{"compound": "SnGe4Pb", "space_group": "P3m1", "method": "PET-OMat-S (machine-learned potential)", "remark": "without LO-TO splitting", "top optical phonon [cm⁻¹]": 239}
{"compound": "CdHgS2", "space_group": "P3m1", "system": "+2.4% biaxial strain in the (10-10) plane", "method": "DFT (LDA)", "remark": "without LO-TO splitting", "top optical phonon [cm⁻¹]": 294}
{"compound": "K4CdP2", "space_group": "R-3m", "experiment": "highest zone-centre phonon 355 cm⁻¹ (powder, far-infrared absorption)", "method": "DFT-PBEsol", "remark": "without LO-TO splitting", "top optical phonon [cm⁻¹]": 344}
{"compound": "CoIr2Si6", "space_group": "I4/mmm", "method": "PET-OMat-S (machine-learned potential)", "remark": "without LO-TO splitting", "top optical phonon [cm⁻¹]": 362}
{"compound": "wurtzite cadmium selenide", "system": "-3% uniaxial strain along [0001]", "method": "bond-order (force field)", "remark": "without LO-TO splitting", "top optical phonon [cm⁻¹]": 232}
{"compound": "Ge2Si", "space_group": "Imm2", "system": "at 4 GPa", "method": "DFT (LDA)", "remark": "without LO-TO splitting", "top optical phonon [cm⁻¹]": 431}
{"compound": "WMoN2", "space_group": "P-6m2", "system": "-1% biaxial strain in the (0001) plane", "method": "PET-MAD-S 1.6 (machine-learned potential)", "remark": "without LO-TO splitting", "top optical phonon [cm⁻¹]": 481}
{"compound": "rock-salt lanthanum monoselenide", "space_group": "Fm-3m", "method": "rev-vdW-DF2", "remark": "without LO-TO splitting", "top optical phonon [cm⁻¹]": 182}
{"compound": "Ca3HfCAs2", "space_group": "P-6m2", "method": "MACE-MPA-0 (machine-learned potential)", "remark": "without LO-TO splitting", "top optical phonon [cm⁻¹]": 474}
{"compound": "ZnFeO2", "space_group": "P4/mmm", "method": "MACE-MPA-0 (machine-learned potential)", "remark": "without LO-TO splitting", "top optical phonon [cm⁻¹]": 592}
{"compound": "CdZnSSe", "space_group": "P3m1", "system": "at 1 GPa", "method": "DFT-PBE", "remark": "without LO-TO splitting", "top optical phonon [cm⁻¹]": 310}
{"compound": "GaAl2P3", "space_group": "P3m1", "method": "DFT-PBEsol", "remark": "without LO-TO splitting", "top optical phonon [cm⁻¹]": 441}
{"compound": "GaAlP2", "space_group": "P3m1", "system": "on the lattice of GaAlAs2", "method": "DFT-PBEsol", "remark": "without LO-TO splitting", "top optical phonon [cm⁻¹]": 376}
{"compound": "carbon", "system": "two-dimensional (2D) nanosheet, -0.8% biaxial strain in its plane", "method": "DFT-r2SCAN", "remark": "without LO-TO splitting", "top optical phonon [cm⁻¹]": 1644}
{"compound": "RbKAs2F12", "space_group": "P-1", "method": "PET-MAD-S 1.6 (machine-learned potential)", "remark": "without LO-TO splitting", "top optical phonon [cm⁻¹]": 730}
{"compound": "ZnCd3Se2Te2", "space_group": "P3m1", "method": "SevenNet-0 (machine-learned potential)", "remark": "without LO-TO splitting", "top optical phonon [cm⁻¹]": 177}
{"compound": "LuNi2Si2", "space_group": "I4/mmm", "system": "-1% biaxial strain in the (001) plane", "method": "PET-MAD-S 1.6 (machine-learned potential)", "remark": "without LO-TO splitting", "top optical phonon [cm⁻¹]": 397}
{"compound": "SnZnO2", "space_group": "P3m1", "method": "MACE-MPA-0 (machine-learned potential)", "remark": "doubtful: it relaxed to a cell whose proportions differ from the given one's by over 8%; without LO-TO splitting", "top optical phonon [cm⁻¹]": 457}
{"compound": "zincochromite (zinc chromite)", "system": "+2.4% biaxial strain in the (001) plane, other dimensions held", "experiment": "unstrained ZnCr2O4 (cubic spinel, Fd-3m): highest zone-centre phonon 688 cm⁻¹ (single crystal, 300 K, Raman scattering)", "method": "DFT-PBEsol", "remark": "not the ground state; without LO-TO splitting", "top optical phonon [cm⁻¹]": 615}
{"compound": "Sc2ZnO4 spinel", "method": "rigid-ion Morse (force field)", "remark": "without LO-TO splitting", "top optical phonon [cm⁻¹]": 742}
{"compound": "LiAlPtSn", "space_group": "F-43m", "method": "MACE-MPA-0 (machine-learned potential)", "remark": "without LO-TO splitting", "top optical phonon [cm⁻¹]": 308}
{"compound": "tetragonal GeS2", "space_group": "I-42d", "method": "DFT-PBE", "remark": "without LO-TO splitting", "top optical phonon [cm⁻¹]": 385}
{"compound": "Hf2TiVN4", "space_group": "P2/m", "method": "MACE-MPA-0 (machine-learned potential)", "remark": "without LO-TO splitting", "top optical phonon [cm⁻¹]": 513}
{"compound": "WMoTe4", "system": "sheet, -1.6% biaxial strain in its plane", "method": "DFT-PBE", "remark": "without LO-TO splitting", "top optical phonon [cm⁻¹]": 281}